DFT results

Ca2Sb2O7 [Fd-3m]
functional: r2SCAN+rVV10
total magnetic moment per atom: 0.00 μB per atom

Ni2CuSi4 [R-3m]
functional: DFT (r2SCAN)
total magnetic moment per atom: 0.00 μB per atom

FeB-type manganese monoboride
functional: DFT (r2SCAN)
total magnetic moment per atom: 1.04 μB per atom
experimental value: saturation moment per atom = 0.9182 μB (powder, magnetometry)

CaAu3In3 [Pmmn]
functional: DFT (r2SCAN)
total magnetic moment per atom: 0.00 μB per atom

YNa5O4 [Pbca, #61]
functional: hybrid DFT (HSE06)
total magnetic moment per atom: 0.00 μB per atom

CuZr2Si4 [Cmcm, #63]
functional: r2SCAN+rVV10
total magnetic moment per atom: 0.00 μB per atom

Ag3SmSe3 [R-3, #148]
functional: DFT (r2SCAN)
remark: 4f moments left out
total magnetic moment per atom: 0.00 μB per atom

CaMoO4 (calcium molybdate) [C2/m, #12]
functional: hybrid DFT (HSE06)
total magnetic moment per atom: 0.00 μB per atom

Fe5Mn3 [Cmmm, #65]
functional: DFT (r2SCAN)
total magnetic moment per atom: 1.98 μB per atom

ZnCa3O [Pm-3m, #221]
functional: r2SCAN+rVV10
total magnetic moment per atom: 0.00 μB per atom

V3Cu5KO13 [P-1, #2]
functional: r2SCAN+U
total magnetic moment per atom: 0.00 μB per atom

rock salt thallium iodide
functional: r2SCAN+rVV10
total magnetic moment per atom: 0.00 μB per atom

Li2AgSn [F-43m]
functional: DFT (r2SCAN)
total magnetic moment per atom: 0.00 μB per atom

Ga3NiGd [I4mm, #107]
functional: DFT (r2SCAN)
total magnetic moment per atom: 0.00 μB per atom

CuYbAs2 [P4/nmm, #129]
functional: DFT (r2SCAN)
remark: the magnetic order is undecided
total magnetic moment per atom: 0.00 μB per atom

TaAlSrO5 [C2/c, #15]
functional: r2SCAN+rVV10
total magnetic moment per atom: 0.00 μB per atom

GaMn2C MAX phase [P63/mmc, #194]
functional: DFT (r2SCAN)
total magnetic moment per atom: 0.00 μB per atom

KLa2NbO6 [P21/c]
functional: hybrid DFT (HSE06)
total magnetic moment per atom: 0.00 μB per atom

Cd2SrSb2 [P-3m1, #164]
functional: r2SCAN+rVV10
total magnetic moment per atom: 0.00 μB per atom

TaSc4N5 [I4/m, #87]
functional: DFT (r2SCAN)
total magnetic moment per atom: 0.00 μB per atom

RbO3 (rubidium ozonide) [P21/c, #14]
functional: r2SCAN+U
total magnetic moment per atom: 0.00 μB per atom

AgZnGaTe3 [Cm]
functional: hybrid DFT (HSE06)
total magnetic moment per atom: 0.00 μB per atom

WC-type niobium nitride
functional: DFT (r2SCAN)
total magnetic moment per atom: 0.00 μB per atom

NdRbTe4 [P4/nbm, #125]
functional: DFT (r2SCAN)
remark: 4f moments left out
total magnetic moment per atom: 0.00 μB per atom

CoY2BaO5 [Pnma, #62]
functional: r2SCAN+U
total magnetic moment per atom: 0.00 μB per atom

Ho2GeCl2 [P-3m1, #164]
functional: hybrid DFT (HSE06)
remark: 4f moments left out
total magnetic moment per atom: 0.00 μB per atom

antiperovskite SnCa3O [Pm-3m, #221]
functional: DFT (r2SCAN)
total magnetic moment per atom: 0.00 μB per atom

ThCrN2 [P4/nmm, #129]
functional: DFT (r2SCAN)
total magnetic moment per atom: 0.00 μB per atom

MgZrN2 [I41/amd]
functional: rev-vdW-DF2
total magnetic moment per atom: 0.00 μB per atom

Ga2CuAsS2 [I-4m2, #119]
functional: DFT (r2SCAN)
total magnetic moment per atom: 0.00 μB per atom

Ti3Se [Cmcm, #63]
functional: DFT (r2SCAN)
total magnetic moment per atom: 0.00 μB per atom

Pr5GeSi2 [I4/mcm, #140]
functional: DFT (PBEsol)
remark: 4f moments left out
total magnetic moment per atom: 0.00 μB per atom